Computed values

B3 zinc oxide, uniaxial [111] strain of -0.8%; PBE; cell volume per atom: 12.3 Å^3/atom; vs experiment: unstrained ZnO (P63mc): volume = 11.80 Å³/atom (diffraction)
Y₂In₃N₅ (Immm, No. 71), in the Y₂Sc₃N₅ lattice; LDA; theoretical energy gap: 0.49 eV
SnGe (I-4m2, No. 119); GFN1-xTB (tight binding); cell volume per atom: 28.5 Å^3/atom
InGa₂AlAs₄ (Cm, No. 8), uniaxial [001] strain of +1.5%; HSE06; theoretical Eg^dir: 1.431 eV
CoNi3Ge2Si2 (Pm), -1.5% biaxial strain in the (001) plane; PET-OMat-S (machine-learned potential); cell volume per atom: 12.6 Å^3/atom
Ge₄S₂SeTe (Pm, No. 6), +2% equibiaxial strain in (001), other strain components zero; rev-vdW-DF2; energy relative to the unstrained structure: 4.941 meV per atom; avg. in-plane stress (+ = tension): 1.679 GPa
MoS₂ (molybdenum disulfide), atomically thin sheet, in the MoSe₂ lattice; PBE (remark: without LO-TO splitting); highest phonon wavenumber at q = 0 (without LO–TO splitting): 436 cm⁻¹
TiHfN₂ (P-6m2, No. 187); PBE; theoretical energy gap: 0.00 eV
cubic dicalcium germanide, (001) in-plane biaxial strain of +4.5%; PET-OMat-S (machine-learned potential); cell volume per atom: 33.7 Å^3/atom; vs experiment: unstrained Ca2Ge (P63mc): volume = 31.39 Å³/atom (diffraction)
CdZnTe₂ (P3m1, No. 156), uniaxial [11-20] strain of -1%; bond-order (force field); minimum optical phonon frequency ω_min at the Γ point (imaginary modes negative): 61.70 cm⁻¹
TlCd (P4/mmm, No. 123); PBEsol; average DOS within approximately ±0.4 eV of the Fermi level: 0.419 states/eV per atom; polarization-averaged intraband plasma energy: 9.265 eV; bare in-plane plasma frequency ωp,ab: 9.261 eV; intraband plasma frequency ωp (E ∥ c): 9.275 eV; directionally averaged resistivity–mean free path product: 7.902 10⁻¹⁶ Ω m²; in-plane ρ0 × λ (⊥ c): 7.939 10⁻¹⁶ Ω m²
β-silicon nitride, +3% shear deformation between [11-20] and [1-100]; GFN1-xTB (tight binding); CBM effective mass: 1.28 m₀; vs experiment: Si3N4 (amorphous): electron mass = 0.5 m_e (film, approximate value)
InGaAl₂N₄ (P-42m, No. 111), uniaxial [100] strain of +1%; PBE; c lattice constant: 4.576 Å; mass density: 5.021 g/cm³; average nearest-neighbour interatomic distance: 1.962 Å; shortest bond length from Ga to its first coordination sphere: 1.995 Å; longest Ga–X distance (X = first-shell neighbor): 1.995 Å; average lateral strain: -0.348 %
TiSi₃O₈ (P3m1, No. 156), (10-10) in-plane biaxial strain of +3%; LDA; theoretical Eg^dir: 3.924 eV
Sc₃AlIn₂N₆ (P31m, No. 157); PBEsol; minimum optical phonon frequency ω_min at the Γ point (imaginary modes negative): 128.1 cm⁻¹; average high-frequency dielectric constant: 6.621; static refractive index n(0) averaged over directions: 2.573
In₂PSb (P-4m2, No. 115), P-4m2 site ordering, fraction of unlike pairs = 33%; PET-OMAD-S (machine-learned potential); ΔHf: -0.10 eV per atom
GeSb2STe3, sheet; rVV10 (remark: doubtful); ionization potential (IP): 4.53 eV
Pt₃Fe (Pm-3m, No. 221), in the Ni₃Fe lattice; PBE; average DOS within approximately ±0.2 eV of the Fermi level: 1.076 states/eV per atom; spin polarization near the Fermi level: -33.48 %; shear modulus (VRH average): 272.8 GPa; Young's modulus E in the Hill approximation: 735.6 GPa; stiffness matrix element C11: 1031 GPa; stiffness matrix element C12: 695.8 GPa
ZrC (zirconium carbide) (P-6m2, No. 187); WC (remark: doubtful: it includes the strain energy of another functional's geometry); ΔE relative to the B1 phase: 737.9 meV per atom
TaNb₃N₄ (Imm2, No. 44), (001) in-plane biaxial strain of +1.2%; PBEsol; average DOS within approximately ±0.2 eV of the Fermi level: 0.198 states/eV per atom; energy relative to the unstrained structure: 6.366 meV per atom; avg. in-plane stress (+ = tension): 8.133 GPa
YCoGe (Pnma, No. 62); PBE; cell volume per atom: 17.5 Å^3/atom
IrV₂NbO₈ (C2/m, No. 12); PET-OMat-S (machine-learned potential); shear modulus (VRH average): 95.78 GPa; Young's modulus E in the Hill approximation: 249.7 GPa
CdZnSc₄O₈ (F-43m, No. 216); MACE-MPA-0+D3(BJ) (machine-learned potential); isotropic aggregate VP: 7.141 km s⁻¹; aggregate shear-wave velocity VS: 3.581 km s⁻¹; Debye temperature from elastic constants: 515.1 K
MoP₂ (molybdenum diphosphide) (C2/m, No. 12), uniaxial [010] strain of +1%; MACE-MPA-0 (machine-learned potential); cell volume per atom: 14.9 Å^3/atom
ZrMoN₂ (R-3m, No. 166), under 20 GPa; WC; average DOS within approximately ±0.2 eV of the Fermi level: 0.491 states/eV per atom; average Fermi velocity: 5.208 10⁵ m/s
ZrSi₅N₈ (I-4, No. 82); GLLB-SC; theoretical Eg^dir: 5.522 eV
YScIn₂N₄ (Pmm2, No. 25), ε = +1.6% along [100], all other strain components zero; mBJ; CBM effective mass: 0.26 m₀
MoCr₃O₈ (Cmmm, No. 65), under 3 GPa; r2SCAN; net spin moment: 0.67 μB per atom
rock-salt lead telluride, (110) in-plane biaxial strain of -0.5%; GW (G0W0@PBE); theoretical energy gap: 1.11 eV; vs experiment: unstrained PbTe (rock-salt, Fm-3m): band gap = 0.3 eV
GaAlAs2 (P3m1); r2SCAN; mass density: 4.486 g/cm³; average nearest-neighbour interatomic distance: 2.455 Å; lattice parameter a: 4.012 Å; c lattice constant: 19.64 Å; mean As-site bond distance (CN = 4): 2.456 Å
La4AgCoO8 (Cmmm); r2SCAN; largest on-site spin moment: 1.980 Bohr magnetons
Al3NP2 (P3m1), +1.5% biaxial strain in the (0001) plane; r2SCAN; energy relative to the unstrained structure: 5.000 meV per atom; avg. in-plane stress (+ = tension): 3.153 GPa